Simulation summary

Q: What does DFT-r2SCAN give for Cs2RbInF6 (Fm-3m) (-1.5% uniaxial strain along [111])?
A: The theoretical band gap is 6.37 eV.

Task: estimate the DFT (LDA) result for MgZn4O5 (R3m) (+4.5% biaxial strain in the (0001) plane).
Answer: theoretical band gap 0.63 eV
Experimentally, Mg0.2Zn0.8O (wurtzite, P63mc) has a band gap of 3.58 eV (film, 300 K, UV-Vis transmittance and reflectance).

Task: estimate the DFT-PBE result for hexagonal HfAuGa intermetallic (P-6m2) (biaxially strained by +1.5% in the (0001) plane).
Answer: theoretical band gap 0.00 eV

Task: estimate the DFT-r2SCAN result for alpha-Cl2Hg3S2 (under an applied pressure of 1 GPa).
Answer: theoretical band gap 2.46 eV
In the lab, Cl2Hg3S2 (I213) at ambient pressure shows a band gap of 2.56 eV (indirect).

Task: estimate the HSE06@PBE result for hexagonal gallium niobium carbide (GaNbC2) (P63mc) ((11-20)-plane biaxial strain: +3%, cell clamped out of plane).
Answer: theoretical band gap 1.06 eV

Task: estimate the GW (G₀W₀@LDA) result for zinc-blende GaN (F-43m) (+0.75% uniaxial strain along [111]).
Answer: theoretical band gap 2.70 eV
Experiment gives unstrained GaN (zincblende, F-43m) a band gap of 3.24 eV (300 K, direct).

Q: What does DFT (LDA) give for tetragonal AlNb intermetallic (P4/mmm) (lattice fixed to that of AlMn)?
A: The theoretical band gap is 0.00 eV.

Task: estimate the DFT-PBEsol result for an ultrathin sheet of tantalum tin sulfide (TaSnS4) (uniaxial strain of -0.75% in the sheet plane, transverse to the shortest primitive vector).
Answer: theoretical band gap 0.00 eV

Q: What does DFT-PBEsol give for tetragonal Ag2GeMgTe4 (I-4) (biaxially strained by -2.4% in the (001) plane)?
A: The theoretical band gap is 0.23 eV.

Task: estimate the PBE0@PBE result for monoclinic aluminum sulfide (Al2S3) (Cc) (biaxially strained by -4.5% in the (001) plane).
Answer: theoretical band gap 4.42 eV
Measurements on unstrained Al2S3 (P61) find a band gap of 4.1 eV.

Q: What does DFT-PBE give for Sn2GeGa (Cm)?
A: The theoretical band gap is 0.00 eV.

Q: What does AM05 give for ScAlN2 (R-3m)?
A: The theoretical band gap is 0.66 eV.

Task: estimate the DFT (LDA) result for monoclinic Ta2WMo2 intermetallic (C2/m) ((001)-plane biaxial strain: +1.5%, cell clamped out of plane).
Answer: theoretical band gap 0.00 eV

Q: What does GW (G₀W₀@PBE) give for rock-salt BrNa (Fm-3m)?
A: The theoretical band gap is 6.85 eV.
As measured, it has a band gap of 7.4 eV.

Q: What does r²SCAN+rVV10 give for tetragonal indium aluminum antimonide (InAlSb2) (P-4m2)?
A: The theoretical band gap is 1.00 eV.

Task: estimate the HSE06@PBE result for monoclinic Al6As6GaP (Cm).
Answer: theoretical band gap 2.07 eV